PBEsol predicts that Ir₄ZnAl₃ intermetallic (Im-3m) has a calculated electronic band gap of 0.0 eV.
HSE06 gives Ba2Pb (Pnma) a calculated electronic band gap of 0.4 eV.
PBEsol gives SrPd₂Ga intermetallic (R-3m) a calculated electronic band gap of 0.0 eV.
r²SCAN gives AsClSr₂ (R-3m) a calculated electronic band gap of 1.7 eV.
HSE06 predicts that GeSSrTe (Pmn2₁) has a calculated electronic band gap of 1.3 eV.
optB86b-vdW gives niobium(V) oxynitride (NbON) (I4₁md) a calculated electronic band gap of 1.1 eV. As measured, NbON (P21/c) has a band gap of 2.1 eV (film).
HSE06 gives KBaBi intermetallic (P-62m) a calculated electronic band gap of 0.5 eV.
HSE06 gives calcium thiocyanate (Ca(SCN)₂) (P2₁/c) a calculated electronic band gap of 4.6 eV.
HSE06 predicts that calcium indium telluride (CaIn₂Te₄) (Cccm) has a calculated electronic band gap of 1.5 eV.
r2SCAN+rVV10 gives NaBaBi intermetallic (P-62m) a calculated electronic band gap of 0.9 eV.
HSE06 gives rubidium vanadium oxide (Rb₃V₅O₁₄) (P31m) a calculated electronic band gap of 3.5 eV.
r²SCAN predicts that AsO₆SbW (Pc) has a calculated electronic band gap of 2.1 eV.
DD-r2SCANH with spin-orbit coupling predicts that barium tungsten oxide (Ba₂WO₅) (P4mm) has a calculated electronic band gap of 5.7 eV. When Ba2WO5 (Pnma) is measured, the band gap is 3.9 eV (powder, UV-vis diffuse reflectance).
GW (G₀W₀@r2SCAN) predicts that FI₂KO₅ (Pc) (start: r²SCAN) has a calculated electronic band gap of 5.5 eV.
r²SCAN gives BiCaClO₂ (P2₁/m) a calculated electronic band gap of 3.9 eV.
r2SCAN+rVV10 gives lutetium hydride (Lu₂H₅) (R-3m) a calculated electronic band gap of 0.0 eV.
HSE06 gives barium zirconium oxide (Ba₈Zr₃O₁₄) (P2/c) a calculated electronic band gap of 4.5 eV.
HSE06 gives NaZnInCl4 (Pnma) a calculated electronic band gap of 4.6 eV.
HSE06 gives beryllium thorium oxide (BeTh₂O₅) (Cm) a calculated electronic band gap of 5.5 eV.
HSE06 gives magnesium gallium oxide (Mg₃Ga₂O₆) (C2/m) a calculated electronic band gap of 5.4 eV.
HSE06 predicts that cadmium hexafluorozirconate (CdZrF₆) (Fm-3m) has a calculated electronic band gap of 8.2 eV.
HSE06 predicts that O₁₃P₂Te₄ (P2₁/c) has a calculated electronic band gap of 4.5 eV.
HSE06 predicts that cristobalite-type boron arsenate (I-4) has a calculated electronic band gap of 6.9 eV.
HSE06 gives Pb3MgNb2O9 (P-3m1) a calculated electronic band gap of 3.7 eV. As measured, Pb3MgNb2O9 (alloy, Pm-3m) has a band gap of 3.41 eV (spectroscopic ellipsometry).